Computed values

formula, symmetry, case, functional, remark, result, measured
NiAuIn, F-43m, -, PET-OMat-S (machine-learned potential), -, isotropic shear modulus μ (Hill approximation) 19.98 GPa; Hill-averaged Young's modulus 56.20 GPa; stiffness matrix element C11 128.2 GPa; stiffness matrix element C12 86.16 GPa; stiffness matrix element C44 19.30 GPa; ν (Hill average) 0.406, -
RbTlAu2I4, I222, -, r2SCAN+D3(BJ), doubtful, average electron effective mass 0.95 m_e, -
BiSbS2O6F2, Pm, -, DFT-PBEsol, doubtful, conventional unit cell angle β 90.75 deg, -
HfSSe, P3m1, -, AM05, -, density of electronic states g(E) within roughly 0.4 eV on either side of the Fermi level 0.262 states/eV per atom, -
Be₂V, P6₃/mmc, in the unit cell of Be₂Mo, PBEsol+SOC, -, density of electronic states g(E) within roughly 0.4 eV on either side of the Fermi level 0.879 states/eV per atom, -
InAuNiSn, P3m1, "(11-20)-plane biaxial strain: +1.5%, cell clamped out of plane", DFT (r2SCAN), -, electron-phonon resistivity at 300 K 10.3 micro-ohm cm, -
Mg₂CdZn₂Se₅, R3m, -, DD-RSH-CAM+SOC, -, computed VBM–CBM gap 2.72 eV, -
InB₃N₄, P-43m, -, DFT-PBEsol, -, cell volume per atom 8.0 Å^3/atom, -
TiNi₃, Fmmm, -, WC, -, density of electronic states g(E) within roughly 0.4 eV on either side of the Fermi level 0.976 states/eV per atom, -
PbHOBr, P6₃mc, -, SevenNet-l3i5 (machine-learned potential), -, cell volume per atom 21.0 Å^3/atom, -
MgIn2Sc3Cu6, Immm, -, PET-OMat-S (machine-learned potential), -, transverse elastic wave velocity in the polycrystal 2.542 km s⁻¹; Debye temperature from elastic constants 332.7 K, -
Sr₃YO, Pm-3m, -, DFT (LDA), -, bulk modulus B0 36 GPa, -
ScZn3InO6, R3m, -, evGW0@r2SCAN, -, computed minimum direct energy gap 3.235 eV, -
K₄SeS₅, Cm, -, PET-MAD-S 1.6 (machine-learned potential), -, cell volume per atom 27.7 Å^3/atom, -
Pb₄CdTeSe₄, I4/m, -, DFT-PBEsol, -, formation energy -0.47 eV per atom, -
Be₂SbN₃, Cmc2₁, -, G0W0+BSE, -, n(589 nm) with excitonic effects 2.447, -
KLa₂NbO₆, C2/m, under biaxial strain of -1% in the (001) plane, hybrid DFT (HSE06), -, computed minimum direct energy gap 5.297 eV; energy difference ΔE with respect to the unstrained lattice 2.005 meV per atom; average in-plane stress (tensile positive) -2.069 GPa, -
Sc₃Pb, Pm-3m, -, hybrid DFT (HSE06), without LO-TO splitting, highest phonon wavenumber at q = 0 (without LO–TO splitting) 168 cm^-1, -
KLaO2, R3m, -, PET-OMat-S (machine-learned potential), without LO-TO splitting, highest phonon wavenumber at q = 0 (without LO–TO splitting) 398 cm^-1, -
Sc₂Zn₄AlGa₃, C222, -, DFT-PBEsol, without LO-TO splitting, highest phonon wavenumber at q = 0 (without LO–TO splitting) 325 cm^-1, -
LaSc₂NS₂, P-3m1, -, hybrid DFT (HSE06), -, cell volume per atom 17.3 Å^3/atom, -
ZnNiSb2, P-3m1, -, hybrid DFT (HSE06), -, computed VBM–CBM gap 0.00 eV, -
YInO3, Pnma, -, DFT-PBEsol, without LO-TO splitting, highest phonon wavenumber at q = 0 (without LO–TO splitting) 613 cm^-1, "YInO3 (P63cm): highest zone-centre phonon 611 cm⁻¹ (powder, 295 K, Raman)"
BaSrCaWO₆, Cm, -, hybrid DFT (HSE06), -, computed VBM–CBM gap 4.56 eV, -